First-principles data

When Ge3N4 (germanium nitride) (I-43d, No. 220) is calculated with r²SCAN, the calculated largest Eg near the Fermi energy is 2.114 eV and the calculated gap between the highest occupied and lowest unoccupied levels is 2.114 eV.
In the lab, unstrained SiC (2H, P63mc) shows a band gap of 3.2 eV. When 2H-SiC (P63mc) (under -0.75% of biaxial strain in the (0001) plane) is calculated with HSE06@PBE, the calculated largest Eg near the Fermi energy is 3.131 eV and the calculated gap between the highest occupied and lowest unoccupied levels is 3.131 eV.
When MgPb7S8 (P2/m, No. 10) is calculated with rev-vdW-DF2, the calculated largest Eg near the Fermi energy is 0.354 eV and the calculated gap between the highest occupied and lowest unoccupied levels is 0.354 eV.
We ran HSEsol on Re on the Mo site (ReMo) in molybdenite (molybdenum disulfide) (P63/mmc, No. 194) (substituted fraction x = 1/8) and found that its calculated largest Eg near the Fermi energy is 0.641 eV, its calculated gap between the highest occupied and lowest unoccupied levels is 0.000 eV and its largest atomic spin magnetic moment is 0.337 Bohr magnetons.
As measured, (In0.25Ga0.75)2O3 (alloy) has a band gap of 4.55 eV (PLD film). We ran GGA-PBE on a neutral missing O atom (VO) (site 6 of 6) in InGa3O6 (Cm, No. 8) (30-atom host supercell) and found that its calculated largest Eg near the Fermi energy is 1.960 eV and its calculated gap between the highest occupied and lowest unoccupied levels is 1.960 eV.
When Tl on the Pb site (TlPb) (site 1 of 4) in Pb2ZnO3 (P4mm, No. 99) (Tl doping level: 12.5%) is calculated with rev-vdW-DF2 (remark: doubtful), the calculated largest Eg near the Fermi energy is 1.589 eV.
We ran HSE06@PBE on a neutral missing Ga atom (VGa) in GaAlN2 (P3m1, No. 156) (36-atom host supercell) and found that its calculated largest Eg near the Fermi energy is 1.878 eV, its calculated gap between the highest occupied and lowest unoccupied levels is 0.620 eV, its cell spin magnetic moment is 3 Bohr magnetons and its largest atomic spin magnetic moment is 0.230 Bohr magnetons.
When AlInO3 (R3c, No. 161) is calculated with HSE06@PBE, the calculated largest Eg near the Fermi energy is 3.804 eV and the calculated gap between the highest occupied and lowest unoccupied levels is 3.804 eV.
We ran GGA-PBE on Ge on the P site (GeP) in InAlPSb (R3m, No. 160) (substituted fraction x = 1/7) and found that its calculated largest Eg near the Fermi energy is 0.212 eV and its calculated gap between the highest occupied and lowest unoccupied levels is 0.000 eV.
When undoped Cu3NbSe4 (P-43m) is measured, the band gap is 2.17 eV (powder, diffuse reflectance edge). We ran BLYP on Te on the Se site (TeSe) in sulvanite copper niobium selenide (P-43m, No. 215) (substituted fraction x = 1/16) and found that its calculated largest Eg near the Fermi energy is 1.315 eV and its calculated gap between the highest occupied and lowest unoccupied levels is 1.315 eV.
When Pb on the In site (PbIn) in a sheet of InGaSSe (substituted fraction x = 1/9) is calculated with GGA-PBE, the calculated largest Eg near the Fermi energy is 1.019 eV and the calculated gap between the highest occupied and lowest unoccupied levels is 0.000 eV.
We ran GGA-PBEsol on a neutral B vacancy (site 1 of 3) in LaBN2 (P-1) (24-atom cell) and found that its calculated largest Eg near the Fermi energy is 1.331 eV and its calculated gap between the highest occupied and lowest unoccupied levels is 0.100 eV.
Experiment gives undoped NaI (Fm-3m) a band gap of 5.89 eV. When a neutral missing I atom (VI) in NaI (sodium iodide) (Fm-3m, No. 225) (32-atom host supercell) is calculated with HSEsol, the calculated largest Eg near the Fermi energy is 3.241 eV, the calculated gap between the highest occupied and lowest unoccupied levels is 0.532 eV, the cell spin magnetic moment is 1 Bohr magnetons and the largest atomic spin magnetic moment is 0.022 Bohr magnetons.
Measurements on Cd2ZnSe3 (alloy, P63mc) find a band gap of 1.99 eV (295 K, photoluminescence). We ran r²SCAN0 on Cd2ZnSe3 (P3m1, No. 156) and found that its calculated largest Eg near the Fermi energy is 2.696 eV and its calculated gap between the highest occupied and lowest unoccupied levels is 2.696 eV.
When YSc6InN8 (Cmmm, No. 65) is calculated with GGA-PBEsol, the calculated largest Eg near the Fermi energy is 0.364 eV and the calculated gap between the highest occupied and lowest unoccupied levels is 0.364 eV.
When a neutral missing Rb atom (VRb) (8-fold site) in Rb2Hf2O5 (P4/mmm, No. 123) (36-atom host supercell) is calculated with AM05 (remark: doubtful: the moment doesn't fit the electron count, so bands are partly filled on this k-mesh), the calculated largest Eg near the Fermi energy is 2.479 eV and the calculated gap between the highest occupied and lowest unoccupied levels is 0.000 eV.